Calculated properties

Zr4PdPtNi2Si4 (space group Pm) | DFT-HSE06 | volume: 17.4 Å³/atom
AgCuHgSnTe4 (space group I-4), biaxially strained by +0.75% in the (001) plane | SevenNet-0 (machine-learned potential) | volume: 33.2 Å³/atom
B2Ca2O7Si (space group P-421m), uniaxial strain ∥ [100]: +2% | DFT-r2SCAN | volume: 10.3 Å³/atom [lab value: unstrained B2Ca2O7Si (P-421m): volume = 10.19 Å³/atom (diffraction)]
C7H6N4Te (space group P-1) | HSE06+D3 | volume: 11.8 Å³/atom
Cu3Ti4 (space group I4/mmm) | PET-OMAD-S (machine-learned potential) | volume: 14.3 Å³/atom
Al2As3Ga2P (space group F-43m) | GFN1-xTB (tight binding) | volume: 22.5 Å³/atom
C22H14N2 (space group P21/c), at 1 gigapascals | MACE-MPA-0+D3(BJ) (machine-learned potential) | volume: 9.0 Å³/atom [lab value: C22H14N2 (P21/c) at ambient pressure: volume = 9.59 Å³/atom (293 K, diffraction)]
Hg2MgPb2Te5 (space group Imm2) | DFT-PBEsol | volume: 38.8 Å³/atom